Calculated properties

Q: What does HSE06+D3 give for PdPtBr4 in R3m, No. 160?
A: The calculated E_gap is 2.29 eV.

Q: What does HSE06 hybrid DFT give for Li4SiO4 in Cm?
A: The calculated E_gap is 7.15 eV.

Q: What does G0W0 with spin-orbit coupling give for RhTeI in C2/m, No. 12?
A: The calculated E_gap is 1.03 eV.

Task: estimate the DFT (PBE) result for KCu3S2 in C2/m.
Answer: calculated E_gap 0.42 eV
Measurements on it find a band gap of 1.46 eV (powder, UV-vis absorption).

Task: estimate the HSE06 hybrid DFT result for LuOCl in Pmmn.
Answer: calculated E_gap 6.65 eV

Task: estimate the r²SCAN+U+rVV10 result for TlVHBr2 in Cmcm, No. 63.
Answer: calculated E_gap 2.25 eV

Task: estimate the r²SCAN+rVV10 result for BiAuOI2 in Cmme.
Answer: calculated E_gap 0.08 eV

Task: estimate the r²SCAN+U result for potassium hexafluoronickelate(III) in C2/m, No. 12.
Answer: calculated E_gap 1.56 eV